DFT results

formula; symmetry; case; method; remark; volume [Å³/atom]; lab value
In2GaAlAsSb3; Cm; -; PET-OMAD-S+D3(BJ) (machine-learned potential); -; 28.9; -
monoclinic K3Cs3BrCl2I3; Cm; -; PBEsol; -; 42.7; -
cubic InIrHfMg; F-43m; -; HSE06; -; 18.1; -
ScZn2Al; P4/mmm; -; PET-OMat-S (machine-learned potential); -; 17.0; -
TaMn; Pm-3m; -; PET-OMAD-S (machine-learned potential); -; 13.8; -
tetragonal Mg5CuY; P4/mmm; -; r²SCAN-L; -; 22.4; -
Ga2AlBP4; Amm2; -3% uniaxial strain along [010]; LDA; -; 17.5; -
chalcopyrite GaCuS2; -; -; r2SCAN; -; 18.6; volume 18.75 Å³/atom (diffraction)
PtNi; R-3m; -; HSE06; -; 13.6; -
cubic PbCoFeTa; F-43m; -; PET-OMat-S (machine-learned potential); -; 15.3; -
tetragonal Si3Ge2Sn; I-4m2; +1.2% uniaxial strain along [001]; LDA; -; 22.6; -
lithium niobate-type ZnGeO3; -; -; MS-PBEl; -; 9.8; -
Ba3TiS4O; R3m; -; r2SCAN; -; 29.6; -
trigonal WTiS2Te2; P3m1; -; rVV10; -; 23.1; -
trigonal ZnMg5S2Te4; P3m1; -; AM05; -; 29.2; -
hexagonal In3CuIrTi3; P-6; -; r²SCAN+SOC; -; 17.5; -
AlZr; P-3m1; -; PET-OMat-S (machine-learned potential); -; 20.4; -
Al5AsSb4; I-4; at 1 GPa; PET-OMat-S+D3(BJ) (machine-learned potential); -; 27.3; -
tetragonal Au3Ni; P4/mmm; -; PBEsol; -; 15.3; -
trigonal PtTeSe; P3m1; -; HISS; doubtful: it relaxed to a cell whose proportions differ from the given one's by over 8%; 25.5; -
MnS2; R-3m; -; optB86b-vdW; -; 17.8; MnS2 (Pa-3): volume 18.76 Å³/atom (diffraction)
A15 Nb3Ge; -; -0.75% uniaxial strain along [110]; PBEsol; -; 16.6; unstrained Nb3Ge (Pm-3n): volume 17.25 Å³/atom (diffraction)
OsO4; I-42m; at 2 GPa; rVV10; -; 14.2; OsO4 (C2) at ambient pressure: volume 16.43 Å³/atom (diffraction)
trigonal Sn2Se3; P-3m1; -; LDA; -; 25.6; -